Computed values

crystal & symmetry & system & functional & remark & mean atomic volume [Å³/atom] & experiment \\
\hline
Ag$_4$Cl$_3$Br & I$\bar{4}$2m, tetragonal & uniaxial strain ε = +1.5% along [001] & GGA-PBEsol & - & 26.3 & - \\
scandium monoselenide (ScSe) & P6$_3$/mmc, hexagonal & - & r²SCAN & - & 20.7 & ScSe (Fm-3m): volume 20.09 Å³/atom (diffraction) \\
ThOHI & R$\bar{3}$m, rhombohedral & - & SevenNet-0+D3(BJ) (machine-learned potential) & - & 19.3 & - \\
LaCo$_2$B$_2$ & I4/mmm, tetragonal & - & CHGNet 0.3.0 (machine-learned potential) & - & 13.0 & - \\
LuNi$_4$Sn & Cmmm, orthorhombic & - & HSE & - & 14.8 & LuNi4Sn (F-43m): volume 14.18 Å³/atom (diffraction) \\
BiSbAlS$_4$Br & Cm, monoclinic & biaxially strained by -1.6% in the (001) plane & rVV10 & - & 23.9 & - \\
Mn3Sn2Al & Cmmm & - & GGA-PBEsol & not the ground state & 15.0 & - \\
Li2PtSb & F-43m & - & SevenNet-0 (machine-learned potential) & - & 16.2 & - \\
wurtzite beryllium sulfide & - & biaxially strained by +1.5% in the (11$\bar{2}$0) plane & GGA-PBEsol & - & 14.5 & - \\
Sn$_2$HfSiO$_6$ & R3, rhombohedral & - & r2SCAN+rVV10 & - & 15.1 & - \\
Be$_5$STe$_4$ & Imm2, orthorhombic & - & GGA-PBEsol & - & 20.3 & - \\
ZrAgGa$_2$ & P4/mmm, tetragonal & - & MACE-MPA-0 (machine-learned potential) & - & 18.0 & - \\
La2W4SiGe3C2 & I4mm & -1.6% uniaxial strain along [110] & GGA-PBEsol & - & 16.3 & - \\
SrMoIr & P4/nmm & - & SCAN & - & 23.7 & - \\
ZrTiZn & P4/nmm & - & r2SCAN+SOC & - & 18.1 & - \\
MoWSeS3 & Cm & - & r2SCAN+D3(BJ) & - & 18.6 & - \\
Ti2In & P63/mmc & - & MS2 & - & 18.1 & - \\
Sc$_2$Ni$_2$Ge & Immm, orthorhombic & - & HSE03 & - & 15.7 & - \\
CoNiGa$_2$Ge$_2$ & P$\bar{4}$m2, tetragonal & - & HSE & - & 14.2 & - \\
SrCaS2 & P4/mmm & -1.5% biaxial strain in the (001) plane & GGA-PBEsol & - & 23.9 & - \\
LaHf2In3 & P4/mmm & - & PET-OMat-S (machine-learned potential) & - & 24.8 & - \\
CsAcSeS & P2/m, monoclinic & - & PET-OMat-S (machine-learned potential) & - & 37.5 & - \\
mercury sulfide (HgS) & P4$_2$/mnm, tetragonal & - & Stillinger-Weber (force field) & - & 27.1 & HgS (F-43m): volume 25.05 Å³/atom (diffraction) \\
BiNO2F6 & Cmmm & - & HSE06+D3 & - & 14.7 & - \\
Sr$_2$ScAlO$_6$ & Fm$\bar{3}$m, cubic & - & PET-OMAD-S (machine-learned potential) & - & 12.1 & - \\
Ga$_2$BAlN$_3$As & Pm, monoclinic & - & HSE & - & 11.8 & - \\
BaPtNi & Imma, orthorhombic & - & r²SCAN & - & 19.6 & - \\
Ru$_3$CuSi$_2$ & P4/mmm, tetragonal & - & r²SCAN & - & 12.5 & - \\
Na2LaTlI6 & R3 & at 1 GPa & GGA-PBEsol & - & 39.0 & - \\
magnesium cyanamide (MgCN$_2$) & R$\bar{3}$m, rhombohedral & uniaxial strain ε = +1% along [0001] & DFT-LDA & - & 10.4 & - \\
LiHfIrSi & F$\bar{4}$3m, cubic & - & PET-OMat-S (machine-learned potential) & - & 14.7 & - \\
CrMo$_4$ & R$\bar{3}$m, rhombohedral & - & MS-PBEl & - & 14.8 & - \\